DFT results

K₃HSe [Pm3̄m, cubic] was studied in HSE06, where its computed band gap equals 3.98 eV.
Within HSE06, Ca₂Pt₃O₈ [C2/m, monoclinic] is found to have a computed band gap of 3.16 eV.
Within HSE06, KScGeSe₃ [P2₁/m, monoclinic] is found to have a computed band gap of 1.53 eV.
Within HSE06, GdCo₂CmO₆ [Pmc2₁, orthorhombic] is found to have a computed band gap of 2.61 eV.
Experiment gives Mg3Sb2 (α, P-3m1) a band gap of 0.82 eV (298 K). Mg3Sb2 [Ia-3] was studied in r²SCAN+rVV10, where its computed band gap equals 1.56 eV.
SrRhRuO₆ [P312, trigonal] was studied in r2SCAN, where its computed band gap equals 0.16 eV.
BiHgTeI [P3m1, trigonal] was studied in HSE06, where its computed band gap equals 1.58 eV.
Re₂O₅(SO₄)₂ [Pba2, orthorhombic] was studied in HSE06, where its computed band gap equals 3.98 eV.
SrMo₂O₄(PO₄)₂ [P2₁/c, monoclinic] was studied in HSE06, where its computed band gap equals 4.19 eV.
Within HSE06, Rb₂TlVI₆ [R3̄, rhombohedral] is found to have a computed band gap of 1.73 eV.
K₂LaUTe₄ [P2/m, monoclinic] was studied in HSE06, where its computed band gap equals 1.22 eV.
Within r²SCAN+rVV10, RbAsTe₂ [P1, triclinic] is found to have a computed band gap of 0.58 eV.
SmV₂O₆(IO₃) [Pbcm, orthorhombic] was studied in HSE06 (remark: 4f levels left out), where its computed band gap equals 3.85 eV.
Sr₅Ca₃Te₈ [R3̄m, rhombohedral] was studied in HSE06, where its computed band gap equals 2.36 eV.
Within r2SCAN, Pd₆PtAg₅ [Immm, orthorhombic] is found to have a computed band gap of 0.00 eV.
Experimentally, Al0.5In0.5P (alloy, F-43m) has a smallest direct gap of 2.69 eV (film, 5 K). InAlP₂ [I4̄2d, tetragonal] was studied in HSE06, where its computed band gap equals 2.35 eV.
Within r2SCAN, Ba₂(O₂)F₆ [P1̄, triclinic] is found to have a computed band gap of 1.36 eV.
Within HSE06, Fe₄Ni₃Pt₄ [Immm, orthorhombic] is found to have a computed band gap of 0.00 eV.
Within HSE06, CH₄S [C2/c, monoclinic] is found to have a computed band gap of 0.00 eV.
Within HSE06, Cs₃Na₂NpCl₉ [P3̄m1, trigonal] is found to have a computed band gap of 2.58 eV.
Within HSE06, MnRhTiO₆ [P3̄1c, trigonal] is found to have a computed band gap of 0.81 eV.
Within HSE06, SrHfN₂ [P4/nmm, tetragonal] is found to have a computed band gap of 2.60 eV.
Ba₄VN₄ [P1̄, triclinic] was studied in HSE06, where its computed band gap equals 0.37 eV.
BaCeCuSe₂S [Cmcm, orthorhombic] was studied in HSE06, where its computed band gap equals 1.98 eV.
Within HSE06, LiNdBe2H8 [P-3] (remark: 4f levels left out) is found to have a computed band gap of 3.95 eV.
Na₂Ca₃PbO₆ [C2/m, monoclinic] was studied in HSE06, where its computed band gap equals 3.13 eV.
Within HSE06, BaGeTe₂ [C2/c, monoclinic] is found to have a computed band gap of 1.99 eV.
Within HSE06, Ba₂IrPdN [P4/mmm, tetragonal] is found to have a computed band gap of 0.00 eV.
Within r2SCAN, V₆ZnAl [Amm2, orthorhombic] is found to have a computed band gap of 0.00 eV.
Within HSE06, NaCuZrSe₂S [C2/m, monoclinic] is found to have a computed band gap of 0.96 eV.
Na₂Ni₂PtO₆ [C2/m, monoclinic] was studied in HSE06, where its computed band gap equals 2.06 eV.
Within r2SCAN, GdAg₂In [Fm3̄m, cubic] is found to have a computed band gap of 0.00 eV.